We ran r2SCAN+rVV10 on Rh$_2$Pd$_3$Bi$_4$ (C2/m, no. 12) and found that its V/N is 20.7 Å³/atom.

When CoGa$_2$O$_5$ (P$\bar{1}$, no. 2) is calculated with r2SCAN+U, the V/N is 10.6 Å³/atom.

We ran DFT (r2SCAN) on LiCr5As6 (Pnnm) and found that its V/N is 16.6 Å³/atom.

We ran DFT (r2SCAN) on Cu$_2$Be (Fm$\bar{3}$m, no. 225) and found that its V/N is 10.4 Å³/atom.

We ran r2SCAN+U+rVV10 on FeTiSnO$_6$ (P2, no. 3) and found that its V/N is 11.6 Å³/atom.

We ran DFT (r2SCAN) on SrIr5Ge3 (P21/m) and found that its V/N is 16.4 Å³/atom.

We ran DFT (r2SCAN) on CoPtGa$_2$Te$_6$ (P2$_1$/m, no. 11) and found that its V/N is 28.4 Å³/atom.

When BiRuO5 (P-1) is calculated with r2SCAN+rVV10, the V/N is 12.5 Å³/atom.

When CoAlB (Pmmm) is calculated with DFT (r2SCAN), the V/N is 9.7 Å³/atom.

When manganese aluminate (MnAl$_2$O$_4$) (Pnma, no. 62) is calculated with r2SCAN+U, the V/N is 10.5 Å³/atom.

Experiment gives Mg2PtSi (P63/mmc) a volume of 16.73 Å³/atom (diffraction). When Mg2PtSi (P63/mmc) is calculated with DFT (r2SCAN), the V/N is 16.9 Å³/atom.

When Sr$_2$MoO$_5$ (P2$_1$/c, no. 14) is calculated with r2SCAN+rVV10, the V/N is 16.7 Å³/atom.

When YSc$_4$N$_5$ (C2/m, no. 12) is calculated with DFT (r2SCAN), the V/N is 12.1 Å³/atom.

When MgGa$_2$TiO$_6$ (Pna2$_1$, no. 33) is calculated with r2SCAN+rVV10, the V/N is 10.4 Å³/atom.

We ran r2SCAN+rVV10 on Ti$_2$Au$_5$As$_2$ (Cm, no. 8) and found that its V/N is 17.6 Å³/atom.

We ran DFT (r2SCAN) on La$_3$Rh$_2$Pt (R$\bar{3}$c, no. 167) and found that its V/N is 25.4 Å³/atom.

Measurements on CuS (P63/mmc) find a volume of 16.97 Å³/atom (diffraction). We ran r2SCAN+rVV10 on copper(II) sulfide (CuS) (P$\bar{3}$m1, no. 164) and found that its V/N is 16.6 Å³/atom.

We ran DFT (r2SCAN) on RbTiCdAs$_2$ (Cmmm, no. 65) (without spin polarization) and found that its V/N is 28.1 Å³/atom.

When SbAs (R-3m) is measured, the volume is 25.35 Å³/atom (diffraction). We ran r2SCAN+rVV10 on antimony arsenide (SbAs) (C2/m, no. 12) and found that its V/N is 27.4 Å³/atom.

We ran DFT (r2SCAN) on PtAu$_2$ZrO$_5$ (Pmn2$_1$, no. 31) and found that its V/N is 14.0 Å³/atom.

We ran r2SCAN+rVV10 on La$_4$AsO$_2$ (P$\bar{3}$, no. 147) and found that its V/N is 24.0 Å³/atom.

We ran r2SCAN+rVV10 on NiCoMnMo4B7N7SeS7Br3Cl3 (P-3) and found that its V/N is 16.5 Å³/atom.

When HfSn$_3$O$_5$ (P2$_1$/c, no. 14) is calculated with r2SCAN+rVV10, the V/N is 16.0 Å³/atom.

Experimentally, Lu2O3 (I213) has a volume of 13.94 Å³/atom (diffraction). We ran DFT (r2SCAN) on Lu2O3 (R-3c) and found that its V/N is 13.6 Å³/atom.

We ran r2SCAN+U on Mn2ScWO6 (P1) and found that its V/N is 11.5 Å³/atom.

We ran DFT (r2SCAN) on Ca$_2$OSe (C2/m, no. 12) and found that its V/N is 20.4 Å³/atom.

When Fe$_2$Al$_5$Ge$_3$ (Pmma, no. 51) is calculated with DFT (r2SCAN), the V/N is 16.3 Å³/atom.

We ran r2SCAN+rVV10 on La$_2$SiN$_2$S$_2$ (P$\bar{1}$, no. 2) and found that its V/N is 19.7 Å³/atom.

When ScWP$_2$ (P$\bar{1}$, no. 2) is calculated with r2SCAN+rVV10, the V/N is 16.7 Å³/atom.

When niobium monofluoride (NbF) (C2/m, no. 12) is calculated with r2SCAN+rVV10, the V/N is 13.8 Å³/atom.

When AlV$_{14}$N$_{15}$ (R3m, no. 160) is calculated with DFT (r2SCAN), the V/N is 8.5 Å³/atom.

We ran DFT (r2SCAN) on Y$_2$CuHfO$_6$ (C2/c, no. 15) and found that its V/N is 12.4 Å³/atom.